Compound; Symmetry; Case; Functional; Calculated energy band gap [eV]; measured
Nb4N2O; P-6m2; -; PBEsol; 0.00; -
AlBN2; R3m; at 10 GPa; GW (G0W0 from PBE); 4.57; -
ZnSe2; P-3m1; -; HSE06; 0.00; -
Al₃PAs₂; Cc, No. 9; -; PBE+D3; 1.48; -
SrAl₂TiO₆; P4/mmm, No. 123; -; LDA; 0.33; -
Ba₂PbTiO₆; P4/mmm, No. 123; pressurized to 8 GPa; vdW-DF; 0.35; -
Cu₂GaAlS₄; I-4, No. 82; (001) biaxial strain, ε = +0.75%; mBJ; 1.68; -
AlN; -; -; PBE0; 6.14; band gap = 6.2 eV (2H, 300 K)
zinc-blende CdTe; F-43m; -; B3LYP; 1.90; band gap = 1.44 eV
Ge3Si11; R3m; -1% uniaxial strain along [0001]; PBE0; 1.58; -
Pb₂InPO₆; Pmm2, No. 25; -; rev-vdW-DF2; 1.18; -
Sc₂BAlN₄; P4/mmm, No. 123; -; HSE06; 1.03; -
BaSrTi₂O₆; Fm-3m, No. 225; (001) biaxial strain, ε = +1.2%; PBE; 1.75; Ba0.5Sr0.5TiO3 (alloy, Pm-3m): optical gap = 3.05 eV (film, spin-coated at 5500 rpm on Si, annealed at 850 C, Tauc plot from reflectance)
WSeS; P-6m2, No. 187; -; GFN1-xTB (tight binding); 0.96; WSeS (P3m1): optical gap = 1.84 eV (film, 1 layer, photoluminescence band centre)
PtTe2; P-3m1; on the lattice of VTe2; HSE06; 0.00; PtTe2 (1T monolayer, P-3m1): band gap = 0.51 eV (monolayer, film, scanning tunneling spectroscopy)
TiRuO₄; P-42₁m, No. 113; (100) biaxial strain, ε = -0.5%; LDA; 0.00; -
wurtzite BeS; -; pressurized to 5 GPa; PBEsol; 3.26; BeS (F-43m) at ambient pressure: band gap = 5.5 eV
ScPO₄; I-4, No. 82; (001) biaxial strain, ε = +0.8%; HSEsol; 6.78; unstrained ScPO4 (I41/amd): optical gap = 7.0 eV (single crystal, excitonic)
W₃Mo; Pm-3n, No. 223; -; PBE; 0.00; -
GeTeSe₄; Cmmm, No. 65; -; PBEsol; 0.00; -
γ-Si₃N₄; -; (110) biaxial strain, ε = -1.6%; r2SCAN+D3(BJ); 3.84; unstrained Si3N4 (cubic spinel, Fd-3m): band gap = 4.8 eV (powder, soft X-ray absorption and emission spectroscopy)
ScGaO₃; P6₃/mmc, No. 194; -; r2SCANh; 4.43; -
SrCaRuTaO6; F-43m; -; r2SCAN; 0.00; -
SnPtTe₄; P2/m, No. 10; +1.2% axial strain in the [010] direction; PBE; 0.00; -